Calculated properties

[DFT-LDA] In2SbAs (space group No. 122): atomic volume = 30 Å³/atom
[HSE06 hybrid DFT] Ta8CuRuRh2 (space group No. 139): calculated E_gap = 0.0 eV
[r2SCAN meta-GGA] La2Pd3NiAl2 (space group No. 156): ρ_ab (phonon-limited, 300 K) = 17.64 uOhm cm, phonon contribution to the c-axis resistivity at 300 K = 41.08 uOhm cm, λ_ep = 0.392, electron mean free path at 300 K = 6.339 nm
[r2SCAN+D3(BJ)] B2 YCd (space group Pm-3m): density of states within about 0.2 eV of the Fermi energy = 0.868 states/eV per atom, average v_F = 4.134 10⁵ m/s, direction-averaged Drude plasma frequency = 4.404 eV, directionally averaged resistivity–mean free path product = 12.60 10⁻¹⁶ Ω m²
[GGA-PBEsol] KAl2NbO6 (space group No. 146): low-frequency dielectric constant = 13
[optPBE-vdW] LaYAl2 (space group No. 38): atomic volume = 28 Å³/atom
[GGA-PBEsol] Mg2RuGa (space group No. 44): enthalpy of formation = -0.2 eV per atom
[GGA-PBEsol] KAgF2 (space group No. 194), +1.5% (11-20) biaxial strain: strain energy per atom = 1.356 meV atom⁻¹, mean biaxial stress (tension positive) = 0.901 GPa
[r2SCAN meta-GGA] AlB2N3 (space group No. 156) (remark: without LO-TO splitting): highest-frequency Γ mode without LO–TO splitting = 1176 cm-1
[GGA-PBEsol] Zr8Ni3Ge (space group No. 89): single-crystal elastic constant C33 = 148.9 GPa, single-crystal elastic constant C44 = 21.46 GPa, VRH Poisson's ratio = 0.428, longitudinal acoustic velocity (polycrystalline average) = 4.536 km/s, speed of sound (shear waves, polycrystal) = 1.609 km/s, elastic Debye temperature θ_D = 207.1 K
[r2SCAN+rVV10] TlTeH (space group P-1), +1.6% biaxial strain in the (100) plane (remark: doubtful: the result may have an error that comes from the set-up or the analysis): lowest zone-centre optic mode frequency (negative when imaginary) = -138.9 cm-1
[PET-OMat-S+D3(BJ) (machine-learned potential)] CsK3Ag2Sb2 (space group No. 6): enthalpy of formation = -0.4 eV per atom
[HSE06 hybrid DFT] TiIrRhPt (space group No. 47), under uniaxial strain of +3% in the [100] direction: density of states within about 0.2 eV of the Fermi energy = 0.311 states/eV per atom, average v_F = 6.913 10⁵ m/s, strain energy per atom = 14.13 meV atom⁻¹, σ (uniaxial, tension positive) = 10.57 GPa
[GGA-PBEsol] Hf2V3Ni (space group R-3m), on the lattice of Ta2V3Ni (remark: without LO-TO splitting): highest-frequency Γ mode without LO–TO splitting = 368 cm-1
[r2SCAN+D3(BJ)] Tl3Ga3SeS2Te3 (space group No. 1), P = 3 GPa: lowest zone-centre optic mode frequency (negative when imaginary) = 35.05 cm-1
[PET-MAD-S 1.6 (machine-learned potential)] rock-salt CaO (space group Fm-3m): atomic volume = 14 Å³/atom [lab value: volume = 13.94 Å³/atom (298 K, diffraction)]
[N12-SX] Mg2AlGa3O8 (space group No. 166): atomic volume = 10 Å³/atom
[HSE06 hybrid DFT] LiCaZn4Ga2Al2 (space group No. 21): enthalpy of formation = -0.2 eV per atom
[r2SCAN+D3(BJ)-ATM] BaLu2O4 (space group No. 227): CBM effective mass = 0.41 m0
[r2SCAN meta-GGA] LiCuAl2Se4 (space group I-42m): calculated minimum direct band gap = 1.858 eV
[HSE06 hybrid DFT] MnFe2Co3 (space group No. 123), +1.2% (110) biaxial strain: atomic volume = 12 Å³/atom
[r2SCAN meta-GGA] CuAlO2 (space group No. 122): atomic volume = 11 Å³/atom [lab value: CuAlO2 (R-3m): volume = 10.04 Å³/atom (diffraction)]
[PET-OMat-S (machine-learned potential)] Ta2V3Cr (space group No. 166): lowest zone-centre optic mode frequency (negative when imaginary) = 148.9 cm-1
[HSE06 hybrid DFT] LiMgInO3 (space group No. 44): calculated minimum direct band gap = 4.507 eV